{"compound": "Br1 I1 Nb1 O1", "space_group": "No. 1", "method": "r2SCAN+D3(BJ)", "volume per atom [Å³/atom]": 25.6}
{"compound": "Ga1 Ir2 Ti1", "space_group": "No. 225", "system": "in the MnIr₂Ga lattice", "method": "DFT-LDA", "density of states within about 0.2 eV of the Fermi energy [states/eV per atom]": 1.296, "average Fermi velocity [10⁵ m/s]": 1.916}
{"compound": "Ca1 Co1 Cu2 O4", "space_group": "No. 123", "method": "CHGNet 0.3.0 (machine-learned potential)", "lowest optical phonon frequency at Γ (imaginary shown as negative) [cm-1]": -116.4}
{"compound": "NiAs-type CrTe", "space_group": "P63/mmc", "method": "BEEF-vdW", "volume per atom [Å³/atom]": 24.4, "measured": "volume = 21.31 Å³/atom (diffraction)"}